CuAu-type LiBi: calculated and measured properties

Band gap. Calculations give 0.00 eV with RPBE, 0.00 eV with DFT (r2SCAN), 0.00 eV with revPBE, 0.00 eV with optB86b-vdW, 0.00 eV with AM05, 0.00 eV with r2SCAN+SOC, 0.00 eV with vdW-DF-C09, 0.00 eV with r2SCAN+rVV10, 0.00 eV with PW91, 0.00 eV with rSCAN, 0.00 eV with DFT (PBEsol), 0.00 eV with LAK, 0.00 eV with DFT (PBE) and 0.00 eV with DFT-LDA. Experiment gives 0 eV (a metal, no gap).

Lattice constant a. Calculations give 3.33 Å with DFT (PBEsol), 3.344 Å with DFT (r2SCAN) and 3.36 Å with DFT (PBE). In the lab it is 3.37 Å (α), 4.75 Å (L1_0, face-centred tetragonal cell) and 3.361 Å (α, L1_0).

Lattice constant c. Calculations give 4.228 Å with DFT (r2SCAN), 4.264 Å with DFT (PBE) and 4.164 Å with DFT (PBEsol). Experiment gives 4.26 Å (α) and 4.246 Å (room-temperature powder X-ray diffraction).